Computed values

Ni₆Co₂YLaB₂ (space group #191), compare: mixture by PBEsol -> volume calculated with the PBEsol functional 12.26 Å3/atom, E_form at the PBEsol level -0.391 eV/atom, maximum atomic moment m_max at the PBEsol level 1.24 Bohr magnetons
PbFCl-type ZrOS, compare: structure by PBEsol -> volume calculated with the PBEsol functional 13.42 Å3/atom, E_form at the PBEsol level -2.617 eV/atom [experiment: ZrOS (P213): volume = 15.40 Å³/atom (diffraction)]